DFT results

Within PET-MAD-S 1.6 (machine-learned potential), K2ZrWO6 (P4/mmm) (biaxially strained by -1.6% in the (100) plane) is found to have an energy relative to the unstrained cell of 8.034 meV/atom and a mean in-plane stress, positive in tension of -6.268 GPa.
BaCaZr2O6 (P4/mmm) (on the lattice of BaSrZr2O6) was studied in PBE, where its theoretical smallest direct gap equals 3.160 eV.
Within PBEsol, Ag (P6/mmm) is found to have a density of states within about 0.2 eV of the Fermi level of 0.263 states/eV per atom and a mean Fermi velocity of 12.94 10⁵ m/s.
Within PBE+U, Ag2NiVF7 (Imma) is found to have a lattice constant a of 7.455 Å, a lattice constant b of 10.51 Å and a lattice constant c of 7.866 Å.
Within PBE, Cr2Fe2C (P4/mmm) (ε = +2% along [001], all other strain components zero) (remark: doubtful) is found to have an energy relative to the unstrained cell of 6.704 meV/atom and a uniaxial stress, positive in tension of 10.83 GPa.
Within PBEsol, anti-Ruddlesden–Popper Ba4As2O (I4/mmm) (+2.4% (100) biaxial strain, out-of-plane dimension fixed) (remark: doubtful) is found to have an energy relative to the unstrained cell of 11.48 meV/atom.
Within PBE, CdZn5S6 (P3m1) is found to have a theoretical smallest direct gap of 1.718 eV.
In2Ga3PAs4 (R3m) (at p = 2 GPa) was studied in PBEsol, where its lattice constant a equals 4.055 Å, its lattice constant c equals 49.78 Å, its density equals 5.408 g/cm³, its mean distance to the nearest neighbour equals 2.435 Å, its shortest distance from Ga to its first shell of neighbours equals 2.333 Å and its longest distance from Ga to its first shell of neighbours equals 2.465 Å.
Within PBEsol, SrZn2Ge2 (I4/mmm) (ε_[100] = +1%, uniaxial) is found to have a density of states within about 0.2 eV of the Fermi level of 0.227 states/eV per atom, an energy relative to the unstrained cell of 0.534 meV/atom and a uniaxial stress, positive in tension of 0.866 GPa.
Hf2NbN3 (I4/mmm) (ε = +2.4% along [001], all other strain components zero) was studied in r2SCAN, where its density of states within about 0.2 eV of the Fermi level equals 0.291 states/eV per atom, its energy relative to the unstrained cell equals 10.23 meV/atom and its uniaxial stress, positive in tension equals 11.99 GPa.
In2TeS (Fmmm) was studied in r2SCAN (remark: doubtful: the gap is so narrow that the bands may be inverted), where its electron effective mass equals 0.55 m_e.
Within MACE-MPA-0 (machine-learned potential), Mg2SnO4 (P-3m1) is found to have a volume of 12.5 Å³/atom.
TiNbSi2 (Pmm2) was studied in rSCAN, where its density of states within about 0.2 eV of the Fermi level equals 0.538 states/eV per atom and its mean Fermi velocity equals 4.853 10⁵ m/s.
Within RPBE, WVSe4 (P21/c) (collinear AFM, moments changing sign from one (001) plane to the next) is found to have a magnetic moment of 0.00 μB/atom.
ZrP2 (P6/mmm) was studied in optB88-vdW (remark: doubtful), where its mean Fermi velocity equals 6.338 10⁵ m/s.
Within PBEsol, TiCo6Ge6 (P6/mmm) is found to have a formation energy of -0.38 eV/atom.
Na6CdI8 (Fm-3m) was studied in HSE06, where its theoretical band gap equals 3.65 eV.
ThAu2Al2 (P4/nmm) (biaxially strained by -1.5% in the (110) plane) was studied in r2SCAN, where its lattice constant a equals 4.399 Å, its lattice constant c equals 10.26 Å, its density equals 11.38 g/cm³, its mean distance to the nearest neighbour equals 2.676 Å, its shortest distance from Th to its first shell of neighbours equals 3.291 Å and its longest distance from Th to its first shell of neighbours equals 3.406 Å.
RbO4Cl (F-43m) (biaxially strained by +1.2% in the (001) plane) was studied in PET-OMAD-S (machine-learned potential), where its volume equals 18.9 Å³/atom. Experiment gives unstrained RbO4Cl (F-43m) a volume of 18.65 Å³/atom (diffraction).
Within PET-OMAD-S (machine-learned potential), Ti10Ge5Si (Amm2) (biaxially strained by +3% in the (100) plane) is found to have an energy relative to the unstrained cell of 27.39 meV/atom and a mean in-plane stress, positive in tension of 8.955 GPa.
Within r2SCAN, LaBiLu2O6 (P-3m1) is found to have a volume of 15.9 Å³/atom.
Within PBEsol, Sn2CGe (P63mc) (biaxially strained by +2% in the (0001) plane) is found to have a lattice constant a of 3.976 Å, a lattice constant c of 13.12 Å, a density of 5.955 g/cm³, a mean distance to the nearest neighbour of 2.329 Å, a shortest distance from C to its first shell of neighbours of 2.196 Å and a longest distance from C to its first shell of neighbours of 2.371 Å.
SnH (P42/mmc) was studied in revPBE, where its density of states within about 0.2 eV of the Fermi level equals 0.316 states/eV per atom and its mean Fermi velocity equals 10.35 10⁵ m/s.
Within PBE, VTaO4 (Cmmm) is found to have a magnetic moment of 0.33 μB/atom.